DFT results

Task: estimate the r2SCAN+D4 result for CuSi<sub>2</sub>O<sub>5</sub> (Imm2).
Answer: formation energy -2.40 eV/atom

Q: What does r²SCAN give for Eu<sub>2</sub>NBr (R-3m)?
A: The formation energy is -1.61 eV/atom.

Task: estimate the r2SCAN+U result for LiFeO(AsO4) (P-1).
Answer: formation energy -1.58 eV/atom

Q: What does r2SCAN+rVV10 give for barium hexafluoronickelate(IV) (R-3)?
A: The formation energy is -2.83 eV/atom.

Task: estimate the PBE result for TiS2 (P21/m).
Answer: formation energy -1.21 eV/atom
Experimentally, TiS2 (P-3m1) has a formation enthalpy of -426.9 kJ/mol (powder, combustion calorimetry).

Task: estimate the r2SCAN+rVV10 result for Si<sub>4</sub>B<sub>28</sub>O<sub>29</sub>S<sub>14</sub> (P1).
Answer: formation energy -1.83 eV/atom

Task: estimate the r2SCAN+rVV10 result for CdBa<sub>2</sub> (P4/mmm).
Answer: formation energy -0.18 eV/atom

Q: What does r²SCAN give for MoB<sub>3</sub>P<sub>5</sub> (P6<sub>3</sub>mc) (ISPIN = 1)?
A: The formation energy is -0.47 eV/atom.